Calculated properties

At the revTPSS level, hcp Mg (P63/mmc) shows a volume of 22.6 Å³ per atom. As measured, Mg (P63/mmc) has a volume of 23.79 Å³/atom (diffraction).

According to DFT (PBE), Ti3NbH8 (Pm-3m) (remark: doubtful: it includes the strain energy of another functional's geometry) has an energy of formation of -0.42 eV per atom.

According to PET-OMAD-S (machine-learned potential), AlBNP (R3m) has a bulk modulus of 166 GPa.

At the HSE06 hybrid DFT level, trigonal CaCd2As2 (P-3m1, No. 164) (on the lattice of CaCd2Sb2) shows a theoretical smallest direct gap of 0.404 eV.

According to vdW-DF-cx, tetragonal Ti2TaRu3 (P4/mmm, No. 123) has an energy of formation of -0.61 eV per atom.

At the PBEsol on HSE06 bands + spin-orbit coupling level, gallium antimonide (GaSb) (+1.5% biaxial strain in the (110) plane) shows an electron mobility at 300 K (mean over directions) of 46380 cm²/(V s), an electron mobility at 300 K (in the strained plane, on average) of 44650 cm²/(V s), an electron mobility at 300 K (normal to the strained plane) of 49830 cm²/(V s), a hole mobility at 300 K (mean over directions) of 2473 cm²/(V s), a hole mobility at 300 K (in the strained plane, on average) of 1124 cm²/(V s) and a hole mobility at 300 K (normal to the strained plane) of 5171 cm²/(V s). Experimentally, unstrained GaSb (ZnS type, F-43m) has an electron mobility of 4000 cm²/(V s). Experimentally, unstrained GaSb (sphalerite, F-43m) has a hole mobility of 1400 cm²/(V s) (298 K).

According to WC, half-Heusler LuNiSb (remark: doubtful: the gap is so narrow that the bands may be inverted) has a hole mass (harmonic mean over directions) of 0.238 m_e. Experiment gives LuNiSb (F-43m) a hole mass of 1.2 m_e (300 K, density-of-states mass).

At the MACE-MPA-0 (machine-learned potential) level, hexagonal CuRu3 (P-6m2, No. 187) shows a volume of 13.5 Å³ per atom.